compound  space group  system  measured  theory  remark  result
Al2SnSi3O11  P1  -  -  rev-vdW-DF2  doubtful  hole mass (harmonic mean over directions) 3.741 m_e
tetragonal Ag2CdI4(101)  I-42m, no. 121  22.7 Å thick layer  -  HSE06  -  surface energy 0.1 J/m2
MgZr3Ru2  P4/mmm, no. 123  -  -  optB86b-vdW  -  density of states within about 0.4 eV of the Fermi level 0.598 states/eV per atom
B4PAs2Sb  R3m  (11-20) surface, 8.5 Å film  -  r²SCAN  -  ionization potential 5.2 eV
ordered TaW0.75Mo0.25  Pmmm, no. 47  neutral missing W atom (VW) (site 2 of 2), 32-atom host supercell  -  HSE12  doubtful: the average over energy may be far from the value at the Fermi level itself, and can even change the other way  density of states within about 0.4 eV of the Fermi level 0.670 states/eV per atom
Ca4AlGa3O10  C2  -  -  N12  doubtful: it includes the strain energy of another functional's geometry  formation energy -2.6 eV/atom
Ba3SrCa4Sn4  Pm  -  -  PET-MAD-S 1.6 (machine-learned potential)  -  shear modulus (Hill average) 17.63 GPa; Young's modulus (Hill average) 44.25 GPa; highest zone-centre vibration of the computed cell 177.3 cm⁻¹; energy of mixing from BaCaSn and SrCaSn in the Pnma structure 2.292 meV/atom; Poisson's ratio (Hill average) 0.255; longitudinal speed of sound in a polycrystal 3.567 km/s
HfPd9Sn2  P4/mmm, no. 123  substitutional Al impurity at the Sn site (AlSn), substitution level 1/4  -  WC  doubtful: it includes the strain energy of another functional's geometry  substitution energy -0.5 eV
BaAuZnIn  R3m  Ge substituting for In, 1 in 8  -  HSE03  -  density of states within about 0.4 eV of the Fermi level 0.574 states/eV per atom
CuO2Br(11-20)  R-3m, no. 166  6.3 Å thick layer  -  PBEsol  -  work function 5.7 eV
RuCoCu2Al6  P3m1, no. 156  -  -  BLYP  -  density of states within about 0.2 eV of the Fermi level 0.341 states/eV per atom
TaZn7  Fm-3m  neutral Zn vacancy (next to 2 Ta and 10 Zn), 32-atom cell, Ta-rich  -  HSE06  doubtful: it includes the strain energy of another functional's geometry  formation energy 0.2 eV
AgNCO  P2_1/m, no. 11  substitutional Sb impurity at the O site (SbO), substitution level 1/8  -  rVV10  doubtful: the cell isn't fully relaxed  net spin moment of the cell 1 μB; largest spin moment on one atom 0.118 μB
Al6C3N2  R-3m  Ti substituting for Al (next to 1 N), 1 in 24  -  vdW-DF-cx  doubtful: it includes the strain energy of another functional's geometry  substitution energy 0.1 eV
ZnP2(100)  Pna2_1, no. 33  18.4 Å thick layer  bulk ZnP2 (P41212): band gap = 2.21 eV (optical spectra)  MS-PBEl  -  theoretical band gap 1.8 eV
Mg2RhBiO6  R3  -  -  HSE06  -  theoretical widest gap near the Fermi level 1.397 eV; theoretical gap between filled and empty levels 1.040 eV
MgYAu4Al2  R-3m  neutral Au vacancy (14-fold site), 32-atom cell, from the pure elements  -  AM05  doubtful: it includes the strain energy of another functional's geometry  formation energy 1.3 eV
SrAuP  Immm  (100) surface, 6.4 Å film  -  r²SCAN  -  work function 3.6 eV
In5As4Sb  Imm2  (100) surface, 4.4 Å film  -  r²SCAN  -  ionization potential 5.3 eV
PbCdSe2(10-10)  P6_3mc, no. 186  3.7 Å thick layer  -  PBEsol  -  electron affinity 3.9 eV
CaMg2MnSe4  Fmmm, no. 69  substitutional Bi impurity at the Se site (BiSe) (next to 1 Ca, 4 Mg and 1 Mn), substitution level 1/16  -  LDA  -  theoretical widest gap near the Fermi level 0.245 eV; theoretical gap between filled and empty levels 0.000 eV
K2AlF6  -  thin (10-10)-oriented layer, thickness ≈ 10 Å, indices referred to the ordered cell, Na substituted for the outermost K  -  HSE12  -  work function 9.9 eV
Mg2Zn5O7  R-3m, no. 166  -  -  SevenNet-l3i5 (machine-learned potential)  -  formation energy -1.7 eV/atom
TiCoAs  Pnma, no. 62  -  -  LDA  doubtful: it includes the strain energy of another functional's geometry  formation energy -0.9 eV/atom